CuNiCo4 in No. 156 by PET-OMat-S (machine-learned potential) => elastic constant C44 65.18 GPa, Poisson's ratio (Hill average) 0.297, longitudinal speed of sound in a polycrystal 5.600 km/s, transverse speed of sound in a polycrystal 3.008 km/s, elastic Debye temperature 449.9 K
Ag3SO4F in No. 215 by PBEsol => volume 13.5 Å³ per atom
CoIr4Ru3 in No. 38, +3% uniaxial deformation along [100] by r2SCAN => volume 13.7 Å³ per atom
AuRhMn2Sb2 in No. 115 by LDA => volume 19.0 Å³ per atom
CS2 in No. 60 by r²SCAN+D3(BJ) => volume 26.4 Å³ per atom
ordered Nb3Al0.5Ga0.5 in No. 38 by LAK => density of states within about 0.2 eV of the Fermi level 0.490 states/eV per atom
face-centered tetragonal In, +3% uniaxial deformation along [001] by PBEsol => volume 25.9 Å³ per atom [experimental value: unstrained In (I4/mmm): volume = 25.49 Å³/atom (diffraction)]
PbMnSc in No. 62 by AM05 => theoretical band gap 0.00 eV
IrZrSi in No. 62 by PET-MAD-S 1.6 (machine-learned potential) => volume 16.1 Å³ per atom
IrSi2 in No. 225 by LDA => density of states within about 0.2 eV of the Fermi level 0.320 states/eV per atom, mean Fermi velocity 8.277 10⁵ m/s, shear modulus (Hill average) 24.65 GPa, Young's modulus (Hill average) 70.94 GPa, elastic constant C11 213.3 GPa, elastic constant C12 182.4 GPa
NiCoSi2 in No. 4, (010)-plane biaxial strain: +3.6%, cell clamped out of plane by r2SCAN (remark: doubtful: the average over energy may be far from the value at the Fermi level itself, and can even change the other way) => density of states within about 0.2 eV of the Fermi level 0.414 states/eV per atom
Ge3S5Te in No. 156 by optB88-vdW => density of states within about 0.2 eV of the Fermi level 0.252 states/eV per atom
ordered Zr0.5Ti0.5Ir3 in No. 225, -0.8% uniaxial deformation along [001] by r2SCAN => density 17.99 g/cm³, mean distance to the nearest neighbour 2.758 Å, shortest distance from Ir to its first shell of neighbours 2.758 Å, longest distance from Ir to its first shell of neighbours 2.773 Å, mean transverse strain 0.273 %
Ga2TaZr3 in No. 164, lattice fixed to that of Zr3TaSn2 by TPSS => theoretical band gap 0.00 eV
AlNi12Si3 in No. 123, +4.5% uniaxial deformation along [001] by TM => density of states within about 0.4 eV of the Fermi level 0.794 states/eV per atom
MgEu4Sr in No. 123 by r2SCAN => volume 41.5 Å³ per atom
Pt7Al in Fm-3m by MEAM (force field) => volume 14.8 Å³ per atom
H4ZnO2F2 in No. 12 by rev-vdW-DF2 => volume 8.4 Å³ per atom
Ni3SrO4 in No. 65, lattice fixed to that of SrCu3O4 by PBEsol => density of states within about 0.2 eV of the Fermi level 0.623 states/eV per atom, spin polarisation near the Fermi level -70.21 %, largest spin moment on one atom 0.980 μB
AlCd4Hf5 in No. 123, (001)-plane biaxial strain: +1.5%, cell clamped out of plane by r2SCAN => density of states within about 0.2 eV of the Fermi level 0.856 states/eV per atom, energy relative to the unstrained cell 6.182 meV/atom, mean in-plane stress, positive in tension 3.080 GPa
C5FeO5 in No. 15, +1.2% biaxial strain parallel to (100) by HSE06+D3 => lattice constant a 11.65 Å, lattice constant b 6.826 Å, lattice constant c 9.417 Å, density 1.830 g/cm³, mean distance to the nearest neighbour 1.203 Å, shortest distance from C to its first shell of neighbours 1.141 Å [experimental value: C5FeO5 (C2/c): a = 11.71, b = 6.8, c = 9.28 Å (X-ray diffraction, on the paper's own axes)]
GaPbPt4Y2 in No. 164 by LDA (VWN) => density of states within about 0.2 eV of the Fermi level 0.562 states/eV per atom
PdNi2Ti in No. 123 by SevenNet-0 (machine-learned potential) (remark: doubtful: it relaxed to a cell whose proportions differ from the given one's by over 8%) => lowest optical phonon at the zone centre (negative if imaginary) 115.7 cm⁻¹
AgEuTeF in No. 129 by mBEEF => volume 22.5 Å³ per atom
NbCrMo2N4 in No. 164 by TM => density of states within about 0.2 eV of the Fermi level 0.451 states/eV per atom
SrLi2GeS3Se in No. 8, lattice fixed to that of Li2BaGeS3Se by HSE06 => theoretical smallest direct gap 3.069 eV, hole mass (harmonic mean over directions) 0.880 m_e
LiCo2Si in No. 225, lattice fixed to that of Co2FeSi by PBEsol => net magnetic moment 0.00 μB per atom
Zn2CdSeTe2 in No. 156 by WC (remark: doubtful: the gap is so narrow that the bands may be crossed or inverted) => theoretical band gap 0.07 eV
In3WMo2O12 in No. 12 by r2SCAN => volume 12.1 Å³ per atom
CoIrRu4 in No. 156 by vdW-DF2 => density of states within about 0.2 eV of the Fermi level 0.913 states/eV per atom, spin polarisation near the Fermi level -3.17 %, largest spin moment on one atom 1.263 μB
CuAl3As2Te2 in P-4m2 by HSE06 => theoretical band gap 1.62 eV
Sn2YLaSb2O12 in No. 157, +1.5% biaxial strain parallel to (0001) by r2SCAN => mean electron effective mass 0.52 electron masses